Computed values

[DFT-LDA] alpha-quartz SiO2 [P3121]: orientationally averaged electronic relative permittivity εr,∞ = 2.497, n_avg (long-wavelength limit, mean over directions) = 1.580, birefringence Δn (ne − no) = 0.009; vs experiment: electronic permittivity 2.4 (α-quartz), refractive index 1.544 (quartz, at 589 nm, birefringent), size of the birefringence 0.009 (quartz, amethyst quartz)
[PBE+D3(BJ)] AgH2AlCO5 [Imma, #74]: conduction-band effective mass = 0.56 m_0
[GGA-PBEsol] ordered In0.25Ga0.375Al0.375N [Pm, #6]: harmonic average of the effective mass of holes over crystal directions = 0.560 m_0
[GGA-PBE] Cr6FeNi [Pm-3, #200]: mean density of states in a window of roughly ±0.2 eV centred on EF = 1.373 states/eV per atom, spin polarization near EF = 12.58 %, largest local spin magnetic moment μ_spin = 1.164 μ_B
[AM05] spinel Ga2O4Zn [Fd-3m, #227], +3.6% strain applied along the [111] axis: calculated lowest direct bandgap = 2.415 eV
[GGA-PBEsol] AgCdHf2 [P4mm, #99], biaxial ε∥ = -1.5%, (001) plane: calculated energy gap = 0.00 eV
[GGA-PBE] NaCl-type NdTe: a = 6.447 angstrom, volumetric mass density = 6.737 g/cm3, average nearest-neighbor distance ⟨dNN⟩ = 3.224 angstrom; vs experiment: a = 6.249 Å (diffraction), density 7.4 g/cm³ (cubic, theoretical density)
[GGA-PBE] IK, nanosheet, same cell size and shape as TlI: E_vac − E_VBM = 5.82 eV
[r2SCAN+D3(BJ)] B3InN4 [C2/m, #12]: ⟨dNN⟩ (In site, 3-fold coordination) = 2.124 angstrom
[GGA-PBEsol] MoNbSi6W [Fmm2, #42], biaxial ε∥ = +1.2%, (001) plane: mean density of states in a window of roughly ±0.2 eV centred on EF = 0.294 states/eV per atom, E_strained − E_unstrained = 6.261 meV atom⁻¹, ⟨σ∥⟩ (tension positive) = 6.086 GPa
[LAK] NbO4Ti [I-4m2, #119]: mean density of states in a window of roughly ±0.2 eV centred on EF = 0.394 states/eV per atom, spin polarization near EF = 79.66 %, largest local spin magnetic moment μ_spin = 0.499 μ_B
[DFT-LDA] BaO6PbRu2 [Imm2, #44]: mean density of states in a window of roughly ±0.2 eV centred on EF = 0.676 states/eV per atom, spin polarization near EF = -2.31 %, largest local spin magnetic moment μ_spin = 0.805 μ_B
[PET-MAD-S 1.6 (machine-learned potential)] rock-salt ScN [Fm-3m]: bulk modulus = 202 GPa; vs experiment: bulk modulus 221 GPa (powder, synchrotron XRD in a diamond anvil cell to 53.9 GPa)
[GGA-PBEsol] BaFeLa2O6 [R-3, #148]: volume per atom = 14.8 Å³ per atom
[GGA-PBEsol] O4SiZr [P2, #3]: lowest optical phonon frequency at Γ (imaginary shown as negative) = 49.89 cm^-1, orientationally averaged electronic relative permittivity εr,∞ = 3.040, n_avg (long-wavelength limit, mean over directions) = 1.744; vs experiment: O4SiZr (phase not stated): electronic permittivity 3.8 (from refractive index squared); O4SiZr (zircon, I41/amd): refractive index 1.93 (at 589 nm, single value listed)
[GGA-PBE] brookite TiO2 [Pbca], -3% uniaxial strain along [010]: volume per atom = 10.9 Å³ per atom; vs experiment: unstrained TiO2 (Pbca): volume 10.72 Å³/atom (diffraction)
[MS2] BiSbTe3, nanosheet: EA = 4.30 eV
[BLYP+SOC] ZrWN2 [P-6m2]: mean density of states in a window of roughly ±0.2 eV centred on EF = 0.169 states/eV per atom, mean magnitude of the group velocity on the Fermi surface = 2.486 10⁵ m/s
[GGA-PBEsol] C3Cr4N [Pm-3m, #221] (remark: not the ground state): volume per atom = 8.3 Å³ per atom
[GGA-PBEsol] GeSiO4 [P21212], -1.2% biaxial strain in the (100) plane: E_strained − E_unstrained = 4.518 meV atom⁻¹, ⟨σ∥⟩ (tension positive) = -6.799 GPa
[GGA-PBE] Br2Cs4FH [Cmmm, #65], biaxial ε∥ = -2.4%, (010) plane: a = 11.49 angstrom, unit cell dimension b = 12.69 angstrom, unit cell dimension c = 4.074 angstrom, volumetric mass density = 3.978 g/cm3, average nearest-neighbor distance ⟨dNN⟩ = 3.139 angstrom, min. Cs–1NN distance = 2.899 angstrom
[r²SCAN] GePtSiTi [Pmc2_1, #26], +4.5% biaxial strain parallel to (001), zero out-of-plane strain: mean density of states in a window of roughly ±0.2 eV centred on EF = 0.518 states/eV per atom, E_strained − E_unstrained = 54.39 meV atom⁻¹, ⟨σ∥⟩ (tension positive) = 10.82 GPa
[PET-MAD-S 1.6 (machine-learned potential)] CrCsLiO4 [F-43m, #216], biaxial ε∥ = -3%, (111) plane (remark: without LO-TO splitting): highest-frequency Γ mode without LO–TO splitting = 952 cm^-1
[GGA-PBE] O6Si2Zr [C222, #21], +4.5% biaxial strain parallel to (010), zero out-of-plane strain: calculated lowest direct bandgap = 4.793 eV